First-principles data

ceria (CeO₂) (Fm3̄m), at the r²SCAN equilibrium geometry
functional: r2SCAN with independent particles and G0W0's gap
electronic permittivity: 5.96
expt.: electronic permittivity 5.31 (single crystal, transmissivity and reflectivity)